Crystal; Space group; Case; Theory; Result; measured
trigonal Cu2P2Zr; P-3m1; biaxial ε_∥ = -0.8%, (0001) plane; LDA; atomic volume 14.6 Å³/atom; -
tetragonal O6Pb2RuZr; P4/mmm; -; PBEsol; "DOS within ~0.2 eV of E_F 0.344 states/eV per atom; spin polarization around the Fermi energy -5.20 %"; -
hexagonal K3P; P63/mmc; -; PBE; "density ρ 1.711 g/cm³; mean nearest-neighbour distance 3.317 Å; a-axis lattice constant 5.728 Å; c-axis length 10.13 Å; mean bond length between the P site and its 11 nearest neighbours 3.544 Å"; a = 5.69 Å (hexagonal)
α-Li3N; -; biaxial ε_∥ = +1%, (0001) plane; PBEsol; atomic volume 11.1 Å³/atom; unstrained Li3N (P6/mmm): volume = 11.36 Å³/atom (diffraction)